Computed values

r2SCAN+U run on F₆MgMn₂ in R3 finished: net spin moment = 0.00 μB per atom
r2SCAN+rVV10 run on AlBeF₅ in Cc finished: net spin moment = 0.00 μB per atom
r2SCAN run on CsNaSe₃Ti in Cmcm finished: high-frequency dielectric constant ε∞ = 5.51
r2SCAN+rVV10 run on CdNa₂S₄Sn in P2/m finished: E_f = -0.97 eV/atom
r2SCAN+rVV10 run on MgMoO₆Te in P2₁2₁2 finished: atomic volume = 12.9 Å³ per atom; vs measured: volume 13.12 Å³/atom (296 K, diffraction)
PBEsol run on Ac₂CsNaO₄ in P3m1 finished: high-frequency dielectric constant ε∞ = 3.98, lowest zone-centre optical mode frequency = 23 1/cm, max. Gamma-point phonon frequency (incl. LO/TO splitting) = 445 1/cm, ionic contribution to the static dielectric constant = 16.8, mean wavenumber of the polar vibrational modes = 110 1/cm
PBEsol, Reuss's bound at 300 K run on B₂BaC₄ in Ama2 finished: Reuss lower bound on the bulk modulus at room temperature from GGA-PBEsol = 98.1 GPa
r2SCAN run on Li₁₀O₁₅Si₃Ti₂ in Cmc2₁ finished: E_f = -2.75 eV/atom
r2SCAN run on B₃N₃O₄Si₂ in C2, nonmagnetic calculation finished: calculated smallest direct gap = 4.60 eV
r2SCAN, static, by perturbation theory run on Ge(TeO3)2 in P21 finished: static Kurtz–Perry coefficient dKP = 5.80 pm/V, zero-frequency NLO coefficient d for co-polarized fields, maximized over direction = 7.56 pm/V
r2SCAN run on NaCa4 in P63/mmc finished: ρ(300 K) = 9.9 μΩ-cm
r2SCAN run on Na₄O₇P₂ in P2₁2₁2₁ (remark: without LO-TO splitting) finished: top zone-centre optical mode = 1200 1/cm
r2SCAN run on TlCuZrSe3 in Cmcm finished: mh* along the heaviest direction = 32.71 m₀, energy separation to the next band at the valence band maximum = 0.31 eV, minimum energy separation to the next conduction band for states near the CBM = 0.00 eV, minimum splitting between the top two valence bands near the VBM = 0.24 eV, energy separation between the CBM and the opposite-spin conduction band edge = 0.00 eV, depth of the highest opposite-spin valence state below the valence band maximum = 0.00 eV
r2SCAN run on BiCaI in P4/nmm finished: smallest eigenvalue of the plasma frequency tensor = 0.48 eV, solar absorptance of a flat surface = 43 %, plasmonic quality factor −ε1/ε2 at 633 nm = 0.20, spectral reflectance at 633 nm = 65 %, visible light transmission (VLT) at 10 nm film thickness = 80 %
PBEsol run on AlGeHLa in P4/nmm finished: E_f = -0.60 eV/atom
r2SCAN run on HMnO₂ in Cm finished: E_f = -1.68 eV/atom; vs measured: HMnO2 (monoclinic, P21/c): formation enthalpy -577 kJ/mol (298 K)